Computed values

Ge7C in P3m1, +1.6% biaxial strain in the (0001) plane, other dimensions held | PBEsol | E_strained − E_unstrained 5.678 meV per atom | avg. in-plane stress (+ = tension) 2.883 GPa
SrHfO3 in P4/mbm | MACE-MPA-0 (machine-learned potential) | volume 14.0 Å^3/atom
Mn3FeSi4 in R3 | rSCAN | magnetization M 0.88 μ_B/atom
Au4In7Sb in R3m | rSCAN (remark: doubtful: it includes the strain energy of another functional's geometry) | ΔE_f -0.24 eV/atom
AuCuSn8 in C222 | r2SCAN | volume 24.7 Å^3/atom
MoSSe, sheet | PBE | calculated lowest direct bandgap 1.553 eV
C14 ScFe2 | PBE | volume 14.0 Å^3/atom; vs observed: ScFe2 (Fd-3m): volume = 14.53 Å³/atom (diffraction)
CrMn3O6 in R3 | PET-OMat-S (machine-learned potential) | volume 10.7 Å^3/atom
Ir2PtPdSi4 in Pm | SevenNet-l3i5 (machine-learned potential) | ΔE_f -0.66 eV/atom
GeSb2Se4 in I-4m2 | r2SCAN | volume 26.1 Å^3/atom
CaHfO2Se in Amm2, at 10 GPa | vdW-DF-cx | volume 16.4 Å^3/atom
Ti3Ta5C4 in P3m1, -1% uniaxial strain along [0001] | PW91 (remark: doubtful: the average over energy may be far from the value at the Fermi level itself, and can even change the other way) | electronic density of states near the Fermi level (within about 0.4 eV) 0.617 states/eV per atom